Simulation summary

Q: What does BEEF-vdW give for 1T-TaSe2 (uniaxially strained by -0.8% along [11-20])?
A: The computed band gap is 0.00 eV.
Measurements on unstrained TaSe2 (P63/mmc) find a band gap of 0 eV (a metal, no gap).

Q: What does TPSSh give for Sb2STe2 [C2/m]?
A: The computed band gap is 0.46 eV.